Computed values

Compound, Symmetry, Case, Functional, Remark, Result, expt.
CsLu7Se11, "Cmce, no. 64", -, B3LYP, -, cell length a 16.323 Å; unit cell dimension b 14.149 Å; unit-cell parameter c 19.911 Å, "a = 15.849, b = 13.858, c = 19.509 Å (293 K, diffraction, on the paper's own axes)"
pyrophanite (manganese metatitanate), -, -, B3LYP, -, calculated energy band gap 3.9 eV, -
wurtzite GaN, P63mc, -, r2SCAN0, the highest of several in any direction, νLO(Γ) 778 1/cm, zone-centre LO phonon 92 meV (approximate)
fluorite cadmium difluoride, -, -, revPBE+D3, -, highest Γ-point phonon frequency including LO-TO splitting 363 1/cm; νLO(Γ) 363 1/cm, "zone-centre LO phonon 384 cm⁻¹ (fluorite, single crystal, 295 K)"
iron monoaluminide (FeAl), "Pm-3m, no. 221", -, r2SCAN meta-GGA, -, spin moment of iron 2.27 μ_B, ordered moment 0 μB (for Fe)
gahnite (zinc aluminate), -, -, r2SCANh, the highest polar mode's, zone-center transverse-optic mode frequency ωTO 666 1/cm, -
YbAgGe, P-62m, -, revPBE+D3, -, elastic tensor component C33 108 GPa; elastic tensor component C44 61.1 GPa; elastic tensor component C66 37.3 GPa, "C33 39.7 GPa (ZrNiAl type, single crystal, 4.2 K, ultrasonic phase comparison), C44 34.4 GPa (ZrNiAl type, single crystal, 4.2 K, ultrasonic phase comparison), C66 25 GPa (single crystal, 4.2 K, zero magnetic field, ultrasonic phase comparison)"
tetragonal sodium tetrathioantimonate, "P-421c, no. 114", -, r2SCAN+D3, -, formation energy from the elements -1.0 eV per atom, -
CuInTe2, I-42d, -, r2SCAN+D3, -, K0 52 GPa, bulk modulus 45.4 GPa
cadmium selenochromite spinel, -, -, PBE+U, -, calculated energy band gap 0.2 eV, band gap 1.3 eV (300 K)
scheelite-type barium molybdate(VI), -, r2SCAN-optimized structure, "AFQMC, under hydrostatic pressure", "in a supercell of 12 atoms, carried to the infinite crystal by the RPA", K0 67 GPa, "bulk modulus 56 GPa (scheelite, high-pressure synchrotron powder X-ray diffraction)"
rock-salt calcia, -, -, SCAN, without LO-TO splitting, ω_max(Γ) 287 1/cm, highest zone-centre phonon 295 cm⁻¹ (infrared dielectric response)
fluorite-type barium difluoride, -, -, RPBE, -, elastic tensor component C33 78.5 GPa; elastic tensor component C44 19.5 GPa; elastic tensor component C66 19.5 GPa, C44 25.3 GPa (293 K)
hexagonal hafnium diboride, -, -, vdW-DF3-opt2, -, volume 10 A^3/atom, volume 9.90 Å³/atom (diffraction)
α-aluminium oxide, "R-3c, no. 167", -, BLYP, -, static εr 12, static permittivity 9.7 (96% alumina ceramic)
hexagonal close-packed elemental magnesium, -, -, AM05, -, isotropic shear modulus 19.4 GPa; polycrystalline Young's modulus E 49.7 GPa; orientation-averaged Poisson's ratio 0.280; elastic tensor component C11 64.8 GPa; elastic tensor component C12 30.1 GPa; elastic tensor component C13 20.1 GPa, "shear modulus 17.2 GPa (293 K, isotropic aggregate), Young's modulus 45 GPa (hcp, 298 K), Poisson's ratio 0.291, C11 59.7 GPa (experimental value quoted from the AIP Handbook), C12 24.9 GPa (single crystal), C13 20.8 GPa (hcp, single crystal, 298 K)"
marcasite-type ruthenium diantimonide, -, -, DFT-LDA, -, volume 21 A^3/atom, volume 21.05 Å³/atom (diffraction)
AlB2-type zirconium boride, -, -, HSE06+D3, -, volume 10 A^3/atom, volume 10.18 Å³/atom (diffraction)
zinc-blende aluminium arsenide, "F-43m, no. 216", -, PBE+D3, -, formation energy from the elements -0.4 eV per atom, "formation enthalpy -116.3 kJ/mol (zincblende, 300 K)"
zinc chromite (ZnCr2O4), "Fd-3m, no. 227", -, r2SCAN meta-GGA, -, isotropic shear modulus 76.4 GPa; polycrystalline Young's modulus E 203 GPa; orientation-averaged Poisson's ratio 0.331; elastic tensor component C11 280 GPa; elastic tensor component C12 160 GPa; elastic tensor component C13 160 GPa, -
tetraindium tritelluride (In4Te3), "Pnnm, no. 58", -, vdW-DF3-opt2, -, calculated energy band gap 0.1 eV, "band gap 0.48 eV (In4Se3 type, orthorhombic, direct)"
BaCuB2O5, "C2, no. 5", -, DFT-LDA, -, volume 12 A^3/atom, volume 13.04 Å³/atom (diffraction)
wurtzite magnesium telluride, -, -, rVV10, -, volume 35 A^3/atom, volume 32.42 Å³/atom (diffraction)
MAX-phase Ti2GeC, -, -, revPBE, -, isotropic shear modulus 103 GPa; polycrystalline Young's modulus E 250 GPa; orientation-averaged Poisson's ratio 0.218; elastic tensor component C11 276 GPa; elastic tensor component C12 72.6 GPa; elastic tensor component C13 89.6 GPa, -
Th3P4-type La3Te4, -, -, AM05, -, cell length a 9.537 Å, a = 9.628 Å (diffraction)
KAsSe2, "Cc, no. 9", -, r2SCAN+D3, -, volume 30 A^3/atom, KAsSe2 (P1): volume 30.79 Å³/atom (diffraction)
MnGa4, "Im-3m, no. 229", -, DFT-LDA, -, longitudinal sound speed 5.60 km s⁻¹; S-wave velocity VS 3.33 km s⁻¹; TD 434 K, "Debye temperature 389 K (cubic PtHg4 type, calorimetric, relaxation calorimetry)"
HfRh3, "Pm-3m, no. 221", -, rev-vdW-DF2, -, longitudinal sound speed 5.44 km s⁻¹; S-wave velocity VS 3.01 km s⁻¹; TD 401 K, "Debye temperature 400 K (calorimetric, annealed 3 h at 1700 C)"
2-manganese tetraphosphide, "P-1, no. 2", -, r2SCANh, -, volume 14 A^3/atom, volume 14.61 Å³/atom (diffraction)
zinc-blende gallium(III) antimonide, -, -, AM05, -, isotropic shear modulus 31.7 GPa; polycrystalline Young's modulus E 78.4 GPa; orientation-averaged Poisson's ratio 0.236; elastic tensor component C11 79.4 GPa; elastic tensor component C12 34.6 GPa; elastic tensor component C13 34.6 GPa, "shear modulus 34.2 GPa (isotropic average of measured elastic constants), Young's modulus 76 GPa (sphalerite), Poisson's ratio 0.248 (isotropic average of measured elastic constants), C11 88.39 GPa (298 K, ultrasonic wave velocities), C12 40.3 GPa (at 298 K, from ultrasonic wave velocities)"
rutile-type zinc(II) fluoride, -, -, r2SCAN+D3, without LO-TO splitting, ω_max(Γ) 528 1/cm, "highest zone-centre phonon 522 cm⁻¹ (rutile, single crystal, B2g, Raman)"
Th3P4-type La3Se4, -, -, revPBE, -, volume 28 A^3/atom, volume 26.56 Å³/atom (diffraction)